Calculated properties

1. tetragonal HfMn2Sb2 [I4/mmm]: PBEsol+DMFT calculated E_gap 0.0 eV
2. rhombohedral rubidium iodide [R3m]: GGA-PBEsol atomic volume 49 A^3/atom [expt.: RbI (Fm-3m): volume = 49.47 Å³/atom (diffraction)]
3. Ag3Cd2SbO6 [C2/m]: GGA-PBEsol isotropic shear modulus μ (Hill approximation) 26.24 GPa, E_VRH 72.89 GPa, Poisson's ratio from the Hill-averaged bulk and shear moduli 0.389, polycrystalline longitudinal sound velocity 4.500 km s⁻¹, transverse elastic wave velocity in the polycrystal 1.918 km s⁻¹, θD^el 262.5 K
4. tetragonal YGe3 [I4/mmm]: HISS calculated E_gap 0.0 eV
5. β-krypton difluoride: HSE06+D3(BJ) calculated E_gap 4.9 eV
6. Pb5SnS5Se [Pm], +2% uniaxial strain along [100], other dimensions held: HSE avg. NN distance rNN 2.804 angstrom, shortest Se–X distance (X in the first shell) 2.945 angstrom, distance from selenium to the furthest atom in its first coordination sphere 3.241 angstrom
7. Mo3Ru3AgAl [Pmm2], +3% shear strain between [010] and [001]: SOGGA calculated E_gap 0.0 eV
8. orthorhombic Li3Ag2Cu [Amm2], -2% equibiaxial strain in (001): r²SCAN+rVV10 calculated E_gap 0.0 eV
9. monoclinic NiPtBi2O8 [P2/m]: GGA-PBEsol atomic volume 12 A^3/atom
10. monoclinic Ca2GeS4 [P2_1/m], uniaxial strain ∥ [001]: -2.4%: HSE calculated smallest valence-to-conduction band gap at the same k-point 3.352 eV, E_strain 3.166 meV per atom, applied uniaxial stress (σ > 0 for tension) -1.778 GPa
11. Cu4Hg2SnGeTe8 [Amm2]: MACE-MPA-0 (machine-learned potential) lowest Γ-point phonon frequency excluding acoustic modes (imaginary reported as negative) 28.96 cm⁻¹
12. hexagonal ScZrSnN [P-6m2]: GGA-PBEsol ΔEf -1.4 eV atom⁻¹
13. RuAgP [F-43m]: r²SCAN compression modulus 173 GPa
14. tetragonal GeSn2Zn3O6 [P4mm]: r²SCAN+rVV10 average electron effective mass 0.64 m_e
15. monoclinic Ti2NbWC3 [Cm], +1.2% equibiaxial strain in (001): PET-MAD-S 1.6 (machine-learned potential) E_strain 4.323 meV per atom, mean in-plane stress σ∥ (positive = tensile) 4.971 GPa
16. trigonal K2BaMnV2O8 [P-3m1], -2% equibiaxial strain in (11-20): EV93 (remark: doubtful) directionally averaged hole effective mass (harmonic mean) 7.667 m_e
17. tetragonal Sr4CuAuAs2 [P4/mmm]: GGA-PBEsol isotropic shear modulus μ (Hill approximation) 29.27 GPa, E_VRH 72.30 GPa, elastic constant C11 83.09 GPa, elastic constant C12 34.02 GPa, elastic constant C13 20.00 GPa, elastic constant C33 95.17 GPa
18. orthorhombic BeCd3SeTe3 [Amm2]: GGA-PBEsol average electron effective mass 0.09 m_e
19. tetragonal NiIn5 [I4/mcm]: DFT-LDA N(E) within ~0.4 eV of EF 0.364 states/eV per atom
20. hexagonal VPd3 [P6_3/mmc], +0.75% equibiaxial strain in (0001): r²SCAN net magnetization 0.3 μB/atom
21. tetragonal YAg2Ga2 [I4/mmm], at 7.5 GPa: PET-OMat-S (machine-learned potential) atomic volume 18 A^3/atom
22. InGa2Al3N6 [P3m1]: r²SCAN calculated density 5.018 g/cm3, avg. NN distance rNN 1.922 angstrom, lattice parameter a 3.197 angstrom, c lattice constant 15.67 angstrom, mean bond length between the N site and its 4 nearest neighbours 1.961 angstrom
23. rhombohedral Co4Al3Si [R3]: HSE compression modulus 196 GPa
24. rhombohedral CaGeC2O6 [R-3], lattice parameters set to CaSnC2O6 values: HSE photon energy at which the absorption coefficient reaches 10 μm⁻¹ 5.121 eV, reflectance at 589 nm 8.662 %, 589 nm refractive index 1.834, absorption index k at 589 nm 0.000, 193 nm refractive index 1.789, absorption index k at 193 nm 0.595
25. monoclinic Ta4Ru5Ag [C2/m]: HSE calculated E_gap 0.0 eV
26. triclinic Ag3AuHg2O8 [P-1]: HSE distance from mercury to the furthest atom in its first coordination sphere 2.590 angstrom
27. orthorhombic PdCuAuIn [Pmmm], at 4.5 GPa: r²SCAN distance from palladium to the furthest atom in its first coordination sphere 2.859 angstrom, relative volume change -2.884 %
28. tetragonal NbVO5 [P4/nmm], uniaxial strain ∥ [001]: +1%: evGW@r²SCAN calculated smallest valence-to-conduction band gap at the same k-point 4.083 eV
29. WZ indium arsenide: PET-MAD-S 1.6 (machine-learned potential) atomic volume 28 A^3/atom [expt.: InAs (F-43m): volume = 27.79 Å³/atom (diffraction)]
30. cubic Cu6SiO8 [Fm-3m], at 6 GPa: optB88-vdW atomic volume 12 A^3/atom
31. orthorhombic Ni5Cu2Au2 [Immm], +1% equibiaxial strain in (001): GGA-PBEsol atomic volume 12 A^3/atom
32. tetragonal Mn2Ga5 [P4/mbm], at 3 GPa: DFT-LDA calculated E_gap 0.0 eV